Computed values

Task: estimate the DFT (r2SCAN) result for cubic LaTa4O12 (space group Im-3m) (remark: the magnetic order is undecided).
Answer: maximum local moment m_max 0.09 μB, μ0M 0.05 T, magnitude of the spin polarization at the Fermi level 74 % and energy change from FM to the most stable non-FM ordering 3 meV per magnetic atom

Q: What does DFT (r2SCAN) give for orthorhombic La4Mn3O12 (space group Cmce) (remark: the magnetic order is undecided)?
A: The magnetization M is 0.16 μB per atom.

Q: What does DFT (r2SCAN) give for orthorhombic ZrIr (space group Pmma)?
A: The volume per atom is 18.3 Å3/atom.
Measurements on ZrIr (Pm-3m) find a volume of 18.26 Å³/atom (diffraction).

Q: What does DFT (r2SCAN) give for Cu3O4 (space group C2/m)?
A: The ΔEf is -0.62 eV/atom.

Q: What does DFT (r2SCAN) give for NiAu26HgTl14As4P24 (space group Pm)?
A: The bulk modulus is 74 GPa.

Q: What does G0W0 from r²SCAN (with r²SCAN's spin-orbit coupling added) give for anti-Ruddlesden-Popper Sr4P2O?
A: The computed direct QP gap (G₀W₀+SOC) is 2.48 eV and the computed direct QP gap minus fundamental QP gap (G_0W_0, SOC included) is 0.06 eV.

Task: estimate the DFT (r2SCAN) result for rhombohedral Ru3Rh (space group R-3m).
Answer: magnetization M 0.00 μB per atom

Q: What does DFT (r2SCAN) give for orthorhombic Th4TiN5(112) (space group Immm)?
A: The γ_surf is 1.52 J m-2.